Computed values

As measured, HfSiO4 (I41/amd) has a highest zone-centre phonon of 1022 cm⁻¹ (powder, Raman spectroscopy). DFT (PBEsol) gives HfSiO4 [I-4m2, no. 119] (remark: without LO-TO splitting) a top zone-centre optical mode of 1071 1/cm. DFT (PBEsol) predicts that CaAg2GaGe [I4mm] (on the lattice of SrAg2GaGe) (remark: without LO-TO splitting) has a top zone-centre optical mode of 220 1/cm. PET-OMat-S (machine-learned potential) predicts that Mg2BeCd3Te6 [P3m1, no. 156] (remark: without LO-TO splitting) has a top zone-centre optical mode of 452 1/cm. hybrid DFT (HSE06) gives LaAuSO2 [P2_1, no. 4] (-3.6% biaxial strain parallel to (001), zero out-of-plane strain) (remark: without LO-TO splitting) a top zone-centre optical mode of 631 1/cm. DFT (r2SCAN) gives Ti2TaMo3 [Cmmm, no. 65] (remark: without LO-TO splitting) a top zone-centre optical mode of 255 1/cm. DFT (PBEsol) gives RuRh5 [Cmmm, no. 65] (remark: without LO-TO splitting) a top zone-centre optical mode of 241 1/cm. SevenNet-0 (machine-learned potential) gives LaBiRuAlO6 [R3, no. 146] (under 12 GPa) (remark: without LO-TO splitting) a top zone-centre optical mode of 744 1/cm. DFT (PBEsol) gives La3In2 [I4/mmm] (remark: without LO-TO splitting) a top zone-centre optical mode of 111 1/cm. HSE06+D3 predicts that ScHAt2 [P6_3/mmc, no. 194] (remark: without LO-TO splitting) has a top zone-centre optical mode of 878 1/cm. PET-OMAD-S (machine-learned potential) predicts that SnGe3C2 [P3m1] (+0.8% biaxial strain in the (0001) plane) (remark: without LO-TO splitting) has a top zone-centre optical mode of 650 1/cm. DFT (PBEsol) predicts that Ca3SiO [Imma] (+2% biaxial strain in the (001) plane) (remark: without LO-TO splitting) has a top zone-centre optical mode of 377 1/cm. MACE-MPA-0 (machine-learned potential) gives Pb7Se4Te3 [R3m, no. 160] (remark: without LO-TO splitting) a top zone-centre optical mode of 168 1/cm.